Calculations on rhombohedral MgHg6Se5Te2 (R3m) (-1.6% biaxial strain in the (0001) plane) with r2SCAN meta-GGA yield an average volume per atom of 30 Å³/atom.
With PET-OMat-S (machine-learned potential), we obtain for tetragonal Hf2ZrRuN4 (P4mm) a lowest zone-centre optic mode frequency (negative when imaginary) of 95.04 1/cm.
Measurements on CuMnAs (tetragonal Cu2Sb type, P4/nmm) find an ordered moment of 3.6 μB (film, for Mn, 300 K, neutron diffraction). Calculations on tetragonal CuMnAs (P4/nmm) (-3% biaxial strain in the (001) plane, other dimensions held) with HSE06 hybrid DFT (remark: not the ground state; doubtful: it relaxed to a cell whose proportions differ from the given one's by over 8%) yield a density of states N(E) averaged over approximately EF ± 0.2 eV of 0.203 states/eV per atom, a spin polarization near EF of -8.72 %, a largest local spin magnetic moment μ_spin of 4.472 Bohr magnetons, a strain energy Es of 18.77 meV/atom and a mean in-plane normal stress in the tension-positive convention of -6.582 GPa.
With HSE06 hybrid DFT, we obtain for BaSrNi2Si2 (P4mm) an average volume per atom of 25 Å³/atom.
With HSEsol, we obtain for orthorhombic MnPt5 (Cmmm) a density of states N(E) averaged over approximately EF ± 0.2 eV of 0.457 states/eV per atom, a spin polarization near EF of 16.18 % and a largest local spin magnetic moment μ_spin of 4.305 Bohr magnetons.
Calculations on GaAl6As5P2 (R3m) with DFT (PBEsol) yield a ΔHf of -0.5 eV per atom.
Calculations on monoclinic Ca2Mg3Pd2 (C2/m) (+2% biaxial strain in the (001) plane, other dimensions held) with r2SCAN meta-GGA (remark: without LO-TO splitting) yield a highest Γ-point phonon frequency of 264 1/cm.
Experimentally, ZnO (wurtzite, P63mc) has a formation enthalpy of -83.17 kcal/mol. Calculations on hexagonal zinc monoxide (P6_3mc) with r2SCAN meta-GGA yield a ΔHf of -1.6 eV per atom.
With DFT (PBEsol), we obtain for orthorhombic Hf2N2Se (Immm) (remark: doubtful) an average electron effective mass of 0.40 m0.
Calculations on cubic MgHfIrAl (F-43m) with SCAN yield a directional harmonic mean hole mass ⟨1/mh*⟩⁻¹ of 0.589 m0.
Calculations on tetragonal YHfAs (P4/nmm) with optB88-vdW yield a density of states N(E) averaged over approximately EF ± 0.2 eV of 0.782 states/eV per atom.
Calculations on Ru4PdSi5 (P4/mmm) with MS-B86bl yield a density of states N(E) averaged over approximately EF ± 0.2 eV of 0.185 states/eV per atom.
Calculations on LiNbRhIn (F-43m) with HSE06 hybrid DFT yield an average volume per atom of 16 Å³/atom.
With MS0, we obtain for trigonal SnSi3 (P-3m1) (+4.5% uniaxial strain along [0001], other dimensions held) a calculated minimum vertical band gap of 0.888 eV.
In experiments on CsPbBr3 (Pnma), the volume is 39.83 Å³/atom (diffraction). Calculations on rhombohedral caesium lead bromide (R-3c) with r2SCAN+rVV10 yield an average volume per atom of 40 Å³/atom.
With DFT-LDA, we obtain for Cr2Se3S (Cm) (remark: doubtful: it includes the strain energy of another functional's geometry) an excess enthalpy over a mechanical mixture of P63/mmc CrS2 and P63/mmc CrSe2 of 14.05 meV/atom.
With DFT-LDA, we obtain for Ba2ZrTiO6 (Fm-3m) an average high-frequency dielectric constant of 5.723, a static refractive index n(0) averaged over directions of 2.392 and a ne − no of 0.000.
Calculations on tetragonal Ba2InO3Br (P4/nmm) (-1% biaxial strain in the (001) plane) with r2SCAN+D3(BJ) yield an average volume per atom of 20 Å³/atom.
Calculations on rhombohedral SnPb3SeTe3 (R3m) with PET-OMAD-S (machine-learned potential) yield a ΔHf of -0.4 eV per atom.
With PBEsol+D3, we obtain for rhombohedral barium hexafluorostannate (R-3m) (+1% uniaxial strain along [11-20]) a strain energy Es of 0.349 meV/atom and a uniaxial tensile stress (negative in compression) of 0.702 GPa.
Calculations on tetragonal KNaLiAsS4 (I-4) with r2SCANh yield a calculated energy band gap of 3.2 eV.
When Ga0.25Al0.75As (alloy, F-43m) is measured, the band gap is 2.0 eV (300 K, indirect, Schottky barrier photoresponse). Calculations on trigonal GaAl3As4 (P3m1) with r2SCAN meta-GGA yield a calculated energy band gap of 1.6 eV.
Calculations on rhombohedral LuAuSSe (R-3m) (on the lattice of LuAgSSe) with DFT (PBEsol) (remark: doubtful) yield an average high-frequency dielectric constant of 11.98 and a static refractive index n(0) averaged over directions of 3.462.
With r2SCAN meta-GGA, we obtain for GaAl3Sb4 (P-4m2) (remark: without LO-TO splitting) a highest Γ-point phonon frequency of 341 1/cm.
With HSE06 hybrid DFT, we obtain for trigonal VWSe2Te2 (P3m1) (remark: doubtful: it includes the strain energy of another functional's geometry) a ΔHf of -0.5 eV per atom.
Calculations on tetragonal BaPb3O4 (I4mm) with SevenNet-0 (machine-learned potential) yield an average volume per atom of 21 Å³/atom.
Calculations on tetragonal SnGeO2 (P4/nmm) (+2% uniaxial strain along [100]) with HISS yield a calculated energy band gap of 1.5 eV.
Calculations on rhombohedral Mg2Pb2SnS5 (R3m) (-1.2% uniaxial strain along [0001]) with r2SCAN+rVV10+SOC yield a strain energy Es of 0.806 meV/atom and a uniaxial tensile stress (negative in compression) of -0.950 GPa.
Calculations on tetragonal CuHg2InSe4 (I-42m) with N12 yield a ΔHf of -0.3 eV per atom.
Calculations on hexagonal HfGe (P6_3/mmc) with DFT-LDA yield a ΔHf of -0.7 eV per atom.
Calculations on triclinic InSeH (P-1) with HSEsol yield a density of states N(E) averaged over approximately EF ± 0.2 eV of 0.187 states/eV per atom.
Calculations on trigonal BeHg7SSe7 (P3m1) with DFT (PBEsol) yield an average volume per atom of 27 Å³/atom.